Simulation summary

Formula, Space group, Functional, V/N [Å³ per atom], experiment
chalcopyrite GaAlAs2, I-42d, PET-OMat-S+D3(BJ) (machine-learned potential), 22.9, -
L12 Pt3Sn, -, PET-OMAD-S (machine-learned potential), 16.0, volume = 16.00 Å³/atom (diffraction)
Y2Ni8SiGe, "Immm, #71", SG4, 13.4, -
Y4Pt4GaSn5, "P1, #1", GGA-PBEsol, 21.3, -